In experiments on Ag2Te (P21/c), a = 8.162, b = 4.467, c = 8.973 Å (monoclinic beta phase, P21/c setting, on the paper's own axes). DFT (PBE) gives beta-Ag$_2$Te (No. 14) an a-axis lattice constant of 8.021 angstrom, a length of lattice vector b of 4.528 angstrom, a c-axis lattice parameter of 9.142 angstrom and an interaxial angle β of 122.03 °. Measurements on CrF3 (R-3c) find a = 4.98, c = 13.22 Å (trigonal). LAK predicts that CrF$_3$ (No. 167) has an a-axis lattice constant of 4.923 angstrom and a c-axis lattice parameter of 13.366 angstrom.